HLE16 gives MgNb₂O₆ in No. 12 (remark: doubtful) an electron band mass of 1.85 m_0. HSE06+D3(BJ) gives SnPtS₄ in No. 164 (+4.5% strain applied along the [11̄00] axis) a computed minimum vertical band gap of 2.022 eV. PBEsol predicts that MgZrNi₂ in No. 71 has a density of states within about 0.4 eV of the Fermi energy of 0.744 states/eV per atom. HSE06 predicts that Al₃As₂Sb in No. 119 (at 2 GPa) has a computed minimum vertical band gap of 1.960 eV. HSE06 predicts that PbZn₃Se₂Te₂ in No. 8 has a formation energy from the elements of -0.6 eV per atom. r2SCAN gives wolframite InNbO₄ a cell volume per atom of 12 Å³/atom. In the lab, it shows a volume of 11.96 Å³/atom (diffraction). MACE-MPA-0 (machine-learned potential) predicts that Ti4Fe in I4/m has a lowest q = 0 optical phonon frequency ν_opt (minus sign if imaginary) of 82.65 1/cm. mBEEF predicts that Sn₂GeSi in No. 156 (+1.5% biaxial strain parallel to (112̄0), zero out-of-plane strain) (remark: doubtful: the cell isn't fully relaxed) has a computed E_g of 0.0 eV.